DFT results

[r²SCAN] CoPt2 (I41/amd), (001) surface, 22.9 Å film: work function Φ = 5.17 eV
[HSE06] Co₂AgSn₄(101̄1) surface (R3̄m), 10.7 Å thick layer: work function Φ = 4.40 eV
[LDA] Ti₂Se₃(101̄1) surface (R3̄c), 10.3 Å thick layer: work function Φ = 5.09 eV
[N12] WMoGe₂Si₂(010) surface (Amm2), 9.2 Å thick layer: work function Φ = 4.08 eV
[HSEsol] SrAgCrTe₃(001) surface (P2₁/m), 9.4 Å thick layer: work function Φ = 5.48 eV
[r²SCAN] HT-TiPtGe(010) surface (Pnma), 3.9 Å thick layer: work function Φ = 4.48 eV
[HISS] Y₃Rh₂Sn(101) surface (P4/mmm), 9.7 Å thick layer: work function Φ = 3.10 eV
[TM] TaSn, (001)-oriented film, approximately 11 Å thick, with Ge on the outermost Sn sites: work function Φ = 4.09 eV
[r2SCAN+D3(BJ)-ATM] SrPtAuAl₅(100) surface (Imm2), 4.1 Å thick layer: work function Φ = 3.78 eV
[r²SCAN] TaNbCrRu, (110)-oriented film, approximately 11 Å thick, with V on the outermost Cr sites (remark: doubtful): work function Φ = 4.61 eV
[r²SCAN] LiYbCu₂P₂(101̄0) surface (P3̄m1), 10.2 Å thick layer (remark: doubtful): work function Φ = 4.96 eV
[r²SCAN] BaAg2Al, (11-20) film, about 11 Å thick (on the ordered crystal's own axes): work function Φ = 3.22 eV
[r²SCAN] IrSi(010) surface (P2₁/c), 20.5 Å thick layer: work function Φ = 4.73 eV [experimental value: IrSi (Pnma): work function = 5.08 eV (photoemission in UHV)]
[MGGAC] MgYCu₂(110) surface (Fm3̄m), 4.6 Å thick layer: work function Φ = 3.17 eV
[BLYP] InTeS₂(101̄0) surface (R3̄m), 10.9 Å thick layer: work function Φ = 4.84 eV
[LDA] YFe₂BSi(100) surface (I4mm), 7.4 Å thick layer: work function Φ = 3.63 eV
[PBEsol] Nb₂Si(101) surface (I4/mcm), 9.8 Å thick layer: work function Φ = 3.96 eV
[r²SCAN] La₃B₂N₄(100) surface (Immm), 3.6 Å thick layer: work function Φ = 2.60 eV
[HSE06] Cs₂Rh₂NiS₄, (110)-oriented film, thickness ≈ 8 Å, indices referred to the ordered cell, O substituted for the outermost S (remark: doubtful): work function Φ = 2.72 eV
[LDA] Co₃Ni(100) surface (Pmmn), 4.0 Å thick layer: work function Φ = 5.05 eV
[WC] Y₂CuTe(010) surface (Cmcm), 11.2 Å thick layer: work function Φ = 3.74 eV
[r²SCAN] BaIr₂Sn₂(101) surface (I4/mmm), 8.3 Å thick layer: work function Φ = 3.63 eV
[HSEsol] LaGa3 (C2/m), (010) surface, 10.6 Å film: work function Φ = 3.81 eV
[HSE06] Pd₃In(100) surface (Pmmn), 4.6 Å thick layer (remark: doubtful): work function Φ = 4.69 eV
[vdW-DF] MoIr, (110)-oriented film, ~10 Å thick ({100} of the parent cubic lattice), outermost Ir replaced by Cu: work function Φ = 3.87 eV
[PBEsol] CsKNaP(101̄0) surface (P3̄m1), 4.5 Å thick layer: work function Φ = 1.75 eV
[LDA] ordered Ta₀.₆Nb₀.₄C(010) surface (Immm), 8.9 Å thick layer: work function Φ = 3.69 eV
[PBEsol] YAg2Al (Fm-3m), (110) surface, 4.8 Å film: work function Φ = 3.50 eV
[HISS] AlP₃, (101̄1)-oriented film, approximately 10 Å thick, with Ge on the outermost Al sites (remark: doubtful: this k-mesh is coarse for a metal): work function Φ = 4.56 eV
[PBEsol] BaRh₂In(101̄0) surface (P6₃/mmc), 12.0 Å thick layer: work function Φ = 3.16 eV
[HISS] Zr2Sn (I4/mcm), (101) surface, 4.4 Å film: work function Φ = 3.88 eV
[HSE06] LaPtAl(001) surface (Pnma), 11.7 Å thick layer: work function Φ = 2.77 eV